Cs2PtF6 (P-3m1): calculated and measured properties

### Lattice constant a
| source | value | notes |
|---|---|---|
| r2SCAN | 6.229 Å | calculated |
| PBE | 6.35 Å | calculated |
| PBEsol | 6.18 Å | calculated |
| HSE06 | 6.288 Å | calculated |
| measured | 6.225 Å | 298 K, powder X-ray diffraction |

### Highest zone-center phonon (calculated without LO-TO splitting)
| source | value | notes |
|---|---|---|
| PBE | 544 cm⁻¹ | calculated |
| r2SCAN | 578 cm⁻¹ | calculated |
| PBEsol | 572 cm⁻¹ | calculated |
| measured | 590.7 cm⁻¹ | low-temperature Raman |

### Lattice constant c
| source | value | notes |
|---|---|---|
| PBEsol | 5.006 Å | calculated |
| HSE06 | 5.131 Å | calculated |
| PBE | 5.26 Å | calculated |
| r2SCAN | 4.981 Å | calculated |
| measured | 5.018 Å | 298 K, powder X-ray diffraction |
| measured | 5.01 Å | trigonal |